DFT (r2SCAN) predicts that the (010) surface of In3GaTe4 in P-1 (7.0 Å film) has a mean density of states in a window of roughly ±0.2 eV centred on EF of 0.334 states/eV per atom. DFT-PBEsol predicts that the (001) surface of rock-salt PbSe in Fm-3m (12.3 Å film) has an E_surf of 0.24 J/m^2. DFT-PBEsol gives a (100) slab of lithium orthoantimonate (Li3SbO4) in I4/mmm (t_film = 10.4 Å) an average nearest-neighbour interatomic distance of 1.980 angstrom, a film thickness t from the outermost nuclear positions of 8.907 angstrom and a shortest interatomic distance of 1.881 angstrom. DFT-PBE predicts that La3ZnO4 in P-43m has a Γ-point frequency of the computational cell's topmost phonon branch of 396.6 cm⁻¹. HSE06@PBE predicts that an ultrathin sheet of ordered Cd0.5Zn0.5Cl2 in C2/m (2-layer) has a calculated energy gap of 5.22 eV. DFT-PBE predicts that a Pb-for-In substitution (site 1 of 2) in In2GaAlN4 in I-4 (1/8 substitution) (remark: doubtful) has a net spin magnetic moment per cell of 0.110 μB and a largest local magnetic moment (spin contribution) of 0.016 μB. PBE+D3(BJ) gives HfSSe in P3m1 an a-axis length of 3.660 angstrom and a unit cell dimension c of 29.55 angstrom. DFT (r2SCAN) predicts that ordered Sn0.2Ge0.8Te in Cm has a formation energy per atom of -0.07 eV/atom. PBE+D3(BJ) predicts that ordered AlAs0.25Sb0.75 in R3m has an effective mass of electrons of 0.11 m0. SevenNet-0 (machine-learned potential) gives NiAgIn4 in I422 a mixing energy relative to AgIn2 and NiIn2 in the I4/mcm structure of 53.89 meV atom⁻¹. DFT-PBEsol gives a Zn-for-Al substitution (next to 8 Al and 4 Nb) in TiNbAl6 in P4/mmm (1/24 substitution) a mean density of states in a window of roughly ±0.4 eV centred on EF of 0.358 states/eV per atom. DFT-PBE gives the (10-11) surface of Ni3S2 in R32 (8.1 Å film) a work function Φ of 4.65 eV. DFT-PBEsol gives In3Ga2AlP6 in C2 a volume of 22.7 Å^3/atom. HSEsol predicts that Sc2AlN3(10-10) surface in P-3m1 (t_film = 13.4 Å) has a calculated energy gap of 1.80 eV. DFT (r2SCAN) predicts that PdPtGe in Cm has a mean density of states in a window of roughly ±0.4 eV centred on EF of 0.196 states/eV per atom. DFT-PBEsol gives Sn4Ge3C in P-43m a theoretical density of 5.878 g/cm^3, an average nearest-neighbour interatomic distance of 2.410 angstrom, an a-axis length of 5.839 angstrom, an average bond length from C to its 4 closest atoms of 2.285 angstrom and an average bond length from Ge to its 4 closest atoms of 2.620 angstrom. DFT-PBE predicts that a Hg-for-Zn substitution (site 2 of 2) in CdZn2S3 in R3 (1/8 substitution) has an a-axis length of 6.893 angstrom, a unit cell dimension c of 19.70 angstrom, an average nearest-neighbor distance at the 4-coordinate dopant site of 2.558 angstrom and a ΔV/V (per-atom volumes) of 2.507 %. DFT-PBE predicts that InGaPAs(11-20) surface in R3m (t_film = 6.2 Å) has a calculated smallest direct gap of 0.869 eV. DFT (r2SCAN) gives CrCo3Si4 in R3 a mean density of states in a window of roughly ±0.4 eV centred on EF of 0.490 states/eV per atom, a spin polarization around the Fermi energy of -36.32 % and a largest local magnetic moment (spin contribution) of 1.075 μB. DFT-PBEsol gives the (010) surface of Hf2ZrMoC4 in C2/m (8.1 Å film) a work function Φ of 3.26 eV. DFT (LDA) predicts that MnSnGe(100) surface in P4/nmm (t_film = 10.8 Å) (remark: not the ground state) has a total magnetic moment per atom of 0.84 μB/atom. DFT-PBE predicts that ordered W0.5Mo0.5O3 in Pm has a calculated smallest direct gap of 2.272 eV. DFT (r2SCAN) predicts that Cs3AuGe4 in Pmmn (remark: doubtful: it includes the strain energy of another functional's geometry) has a formation energy per atom of -0.34 eV/atom. Experimentally, GaS (3-layer polytype, R3m) has a band gap of 2.53 eV (nanostructure, optical). PBE+D3(BJ) predicts that gallium(II) sulfide (GaS) in R3m has a calculated energy gap of 1.50 eV.